1. rhombohedral HfZr2VSe8 (space group #160), at 4 GPa: DFT-PBEsol volume 20 Å³/atom
2. trigonal Sn2Si5Ge (space group #156): GFN1-xTB (tight binding) volume 25 Å³/atom
3. monoclinic ZnP2O6 (space group #9), -1% uniaxial strain along [100]: CHGNet 0.3.0 (machine-learned potential) volume 14 Å³/atom; vs expt.: unstrained ZnP2O6 (Cc): volume = 13.17 Å³/atom (293 K, diffraction)
4. monoclinic InCu7O4 (space group #12), +0.75% biaxial strain in the (001) plane: DFT-r2SCAN volume 14 Å³/atom
5. trigonal VNbCN (space group #156): PET-OMat-S (machine-learned potential) volume 10 Å³/atom
6. tetragonal Pb2TiTaO6 (space group #123), -0.8% uniaxial strain along [110]: DFT (LDA) volume 12 Å³/atom
7. monoclinic HfZrNb2N4 (space group #10): DFT-PBEsol volume 11 Å³/atom
8. rock-salt AgCl (space group #225): DFT-PBE volume 22 Å³/atom; vs expt.: volume = 21.33 Å³/atom (diffraction)
9. Co2Pd5Zn2Ga (space group C2/m): DFT-PBE volume 14 Å³/atom
10. NiSi2 (space group Fm-3m): DFT-PBE volume 13 Å³/atom; vs expt.: volume = 13.17 Å³/atom (diffraction)
11. SnGeO4 (space group P21/c), +1.6% biaxial strain in the (001) plane: PET-MAD-S 1.6 (machine-learned potential) volume 10 Å³/atom
12. α-Zn3P2 (space group P42/nmc): PET-OMat-S+D3(BJ) (machine-learned potential) volume 18 Å³/atom; vs expt.: volume = 18.59 Å³/atom (diffraction)